GGA-PBEsol gives NbW2Mo2 (space group Fmm2, orthorhombic) (-0.75% biaxial strain in the (001) plane) a cell volume per atom of 15.7 A^3/atom.
r2SCAN+D3(BJ) predicts that B3 magnesia has a cell volume per atom of 11.8 A^3/atom. Measurements on MgO (Fm-3m) find a volume of 9.34 Å³/atom (300 K, diffraction).
SevenNet-0 (machine-learned potential) gives ordered Si0.625Ge0.375 (space group P-43m, cubic) a cell volume per atom of 21.5 A^3/atom.
LDA gives B2NSb (space group P-6m2, hexagonal) a cell volume per atom of 14.5 A^3/atom.
revPBE gives RbLuPI (space group R3m, rhombohedral) (at 4 GPa) a cell volume per atom of 30.8 A^3/atom.
PBE+U predicts that Na4Cu3NiF12 (space group Im-3m, cubic) has a cell volume per atom of 12.8 A^3/atom.
GGA-PBEsol predicts that La5Si3 (space group I4/mcm) has a cell volume per atom of 26.6 A^3/atom. Measurements on it find a volume of 28.05 Å³/atom (diffraction).
PET-OMat-S (machine-learned potential) gives ordered In0.75Ga0.25P (space group Cm, monoclinic) (-1.5% biaxial strain in the (001) plane) a cell volume per atom of 24.5 A^3/atom.
PET-OMAD-S (machine-learned potential) gives AgCuIn (space group I4mm) a cell volume per atom of 16.5 A^3/atom.
MACE-MPA-0+D3(BJ) (machine-learned potential) predicts that Li2NbBiO6 (space group R3, rhombohedral) (R3 order with 23% unlike pairs) has a cell volume per atom of 12.0 A^3/atom.
GGA-PBE predicts that CoNi3Si8 (space group R-3m) (-0.5% biaxial strain in the (0001) plane) has a cell volume per atom of 13.1 A^3/atom.
PET-MAD-S 1.6 (machine-learned potential) predicts that Ga2AlAs3 (space group P-4m2, tetragonal) (+3% biaxial strain in the (110) plane) has a cell volume per atom of 23.6 A^3/atom.
r²SCAN gives AsGaS2Te (space group Imm2, orthorhombic) a cell volume per atom of 27.7 A^3/atom.
GGA-PBEsol gives Cs4HfZrI12 (space group R-3m, rhombohedral) (+1% biaxial strain in the (10-10) plane) a cell volume per atom of 43.2 A^3/atom.
PET-OMat-S (machine-learned potential) predicts that Ti3C2Ge (space group P63/mmc, hexagonal) has a cell volume per atom of 12.4 A^3/atom.
r²SCAN predicts that WN (space group P63/mmc) (-3% biaxial strain in the (0001) plane) has a cell volume per atom of 9.7 A^3/atom. In experiments on unstrained WN (P-6m2), the volume is 10.23 Å³/atom (diffraction).